First-principles data

Q: What does r²SCAN+rVV10 give for NaPt2Se3 (R-3m)?
A: The mean atomic volume is 22.5 Å³ per atom.

Q: What does r²SCAN+rVV10 give for NaZnCrO4(OH) (P212121)?
A: The mean atomic volume is 11.1 Å³ per atom.

Task: estimate the GGA-PBE result for GaAlV2O8 (Cm).
Answer: mean atomic volume 11.4 Å³ per atom

Task: estimate the r²SCAN+rVV10 result for nepheline (NaAlSiO4) (P63) (non-spin-polarized).
Answer: mean atomic volume 12.3 Å³ per atom
When NaAlSiO4 (P63) is measured, the volume is 13.09 Å³/atom (diffraction).

Task: estimate the r²SCAN+rVV10 result for tin niobate (R3m).
Answer: mean atomic volume 14.0 Å³ per atom
Measurements on SnNb2O6 (C2/c) find a volume of 12.87 Å³/atom (diffraction).

Task: estimate the r²SCAN result for PdAuAl4 (I41/amd).
Answer: mean atomic volume 17.6 Å³ per atom

Task: estimate the r²SCAN result for CuReO3F2 (P21/m).
Answer: mean atomic volume 13.0 Å³ per atom

Q: What does r²SCAN+rVV10 give for La4Zn3Sb8 (P-42m)?
A: The mean atomic volume is 27.3 Å³ per atom.

Q: What does r²SCAN give for hollandite iridium(IV) oxide?
A: The mean atomic volume is 13.3 Å³ per atom.
Experiment gives IrO2 (P42/mnm) a volume of 10.68 Å³/atom (diffraction).

Task: estimate the r²SCAN result for Cd2Pb (Fm-3m).
Answer: mean atomic volume 29.0 Å³ per atom

Task: estimate the r²SCAN result for H2B2P2O7 (C2/c).
Answer: mean atomic volume 10.6 Å³ per atom

Q: What does r²SCAN+rVV10 give for Li2AuSb (R3m)?
A: The mean atomic volume is 19.6 Å³ per atom.
When Li2AuSb (F-43m) is measured, the volume is 16.71 Å³/atom (diffraction).

Q: What does GGA-PBEsol give for SrCa3Pd (Pm-3m)?
A: The mean atomic volume is 36.5 Å³ per atom.

Task: estimate the r²SCAN result for PtZnSn (F-43m).
Answer: mean atomic volume 19.5 Å³ per atom

Q: What does r²SCAN+rVV10 give for KRhAs (P4/nmm)?
A: The mean atomic volume is 27.8 Å³ per atom.

Task: estimate the HSE result for CaAu2O4 (I41/a).
Answer: mean atomic volume 13.0 Å³ per atom
Experiment gives CaAu2O4 (I41/a) a volume of 12.86 Å³/atom (diffraction).